AlNi2Ti (I4/mmm) | HSE | average volume per atom 12.5 Å3/atom
Ti2VNi (P4/mmm) | r2SCAN+rVV10 | average volume per atom 14.0 Å3/atom
Cu5Zr (P6/mmm) | HSE | average volume per atom 14.1 Å3/atom
MoB (I41/amd), +0.8% biaxial strain in the (100) plane | HSE | average volume per atom 10.3 Å3/atom; vs experiment: unstrained MoB (I41/amd): volume 10.23 Å³/atom (diffraction)
WIr (P4/nmm) | MS1 | average volume per atom 14.8 Å3/atom; vs experiment: WIr (Pmma): volume 14.78 Å³/atom (diffraction)
Os2S5 (C2/m) | HSE | average volume per atom 20.3 Å3/atom
Co2NiGe2 (R3m), at 12 GPa | MACE-MPA-0 (machine-learned potential) | average volume per atom 11.3 Å3/atom
Al2Ag2Mg (C2/m), at 4.5 GPa | PET-OMat-S (machine-learned potential) | average volume per atom 16.9 Å3/atom
B2NP (P-4m2) | r²SCAN | average volume per atom 8.7 Å3/atom
ordered Cd0.75Zn0.25Te0.5S0.5 (Pmm2) | GGA-PBEsol | average volume per atom 27.6 Å3/atom
Ag2HgSe4 (I41/a) | optB88-vdW | average volume per atom 24.4 Å3/atom
SnI2 (C2/m) | BEEF-vdW | average volume per atom 43.4 Å3/atom
ordered CGe0.5Si2.5 (Pmm2) | GGA-PBEsol | average volume per atom 15.1 Å3/atom
Zn4CdMgSe2Te4 (C222) | GGA-PBEsol | average volume per atom 27.7 Å3/atom
Hg5CdS4Te2 (P3m1) | HISS | average volume per atom 28.3 Å3/atom
TiCdCu2S2Se2 (Fmm2) | HSE | average volume per atom 22.0 Å3/atom
rock-salt RbI (Fm-3m) | r²SCAN | average volume per atom 50.7 Å3/atom; vs experiment: volume 49.21 Å³/atom (diffraction)
RhKTe2 (P-3m1) | PET-OMat-S (machine-learned potential) | average volume per atom 28.8 Å3/atom
ordered Sr0.5Ca0.5AuP (Imm2) | r2SCAN+SOC | average volume per atom 21.9 Å3/atom
VNbHfN3 (Cm) | r2SCAN+SOC | average volume per atom 10.5 Å3/atom
ZnRh2Hf (P4/mmm) | HSE | average volume per atom 15.1 Å3/atom
Cs2SeSO5 (P1) | GGA-PBEsol | average volume per atom 23.7 Å3/atom
wurtzite AlP (P63mc), at 1.5 GPa | GGA-PBEsol | average volume per atom 20.1 Å3/atom
MgZrCo (Cmcm), at 3 GPa | PET-OMat-S (machine-learned potential) | average volume per atom 17.9 Å3/atom